Simulation summary

rutile (TiO₂), (1 1 0) slab, 9.7 Å film
functional: DFT (PBEsol)
ionization energy: 7.44 eV
measured: ionisation energy 8.2 eV ((110) face)

trigonal ordered Ga₀.₅Al₀.₅As₀.₅Sb₀.₅(11-20) (P3m1), 6.2 Å film
functional: LAK
remark: doubtful: it includes the strain energy of another functional's geometry
surface energy: 0.59 J/m²

Sb2SeTe2 (P1)
functional: HSE06@PBE
calculated gap between filled and empty levels: 0.177 eV

tetragonal TaAs(1 0 0) (I4₁md), 5.2 Å film
functional: PET-OMat-S (machine-learned potential)
surface energy: 2.23 J/m²

rhombohedral ZnGaScO₄ (R3m)
functional: DFT (r2SCAN)
volume: 11.3 Å³ per atom

monoclinic ordered Hf₀.₅Zr₀.₅STe (Pm)
functional: PBE+D3(BJ)
volume: 25.2 Å³ per atom

monoclinic ordered Sn₀.₂₅Ge₀.₂₅Si₀.₅O₂ (C2)
functional: DFT (PBEsol)
electron effective mass: 0.60 electron masses

monoclinic SnSi₂N₄ (P2₁/m)
functional: DFT (PBEsol)
longitudinal speed of sound in a polycrystal: 7.976 km/s
transverse speed of sound in a polycrystal: 3.865 km/s
elastic Debye temperature: 559.8 K

orthorhombic TaSi₂ (Fddd), V(Ta)⁰, 36-atom cell
functional: DFT (PBE)
density of states within about 0.4 eV of the Fermi level: 0.313 states/eV per atom

AuCuIn (Cmcm), (001) surface, 4.5 Å film
functional: DFT (PBE)
density of states within about 0.2 eV of the Fermi level: 0.412 states/eV per atom

rhombohedral WSSe (R3m)
functional: PBE+D3(BJ)
lattice constant a: 3.220 Å
lattice constant c: 18.62 Å

rhombohedral GaS (R-3m)
functional: vdW-DF-C09
volume: 21.6 Å³ per atom
measured: GaS (P63/mmc): volume 21.57 Å³/atom (diffraction)